DFT results

At the DFT-PBE level, a (110) slab of AlPdScZn (F$\bar{4}$3m) (6.8 Å film) shows a work function of 3.98 eV. At the r²SCAN+rVV10 level, a (010) slab of CdMgO$_4$Zn$_2$ (Amm2) (11.8 Å film) shows a work function of 5.47 eV. According to PBE+D3(BJ), a sheet of S$_2$Ta (R$\bar{3}$m) (3 layers) has a work function of 5.09 eV. In experiments on S2Ta (P63/mmc), the work function is 5.6 eV. At the DFT-PBE level, a (010) slab of ordered Mg$_{0.25}$Zn$_{0.75}$O (Amm2) (4.0 Å film) shows a work function of 5.57 eV.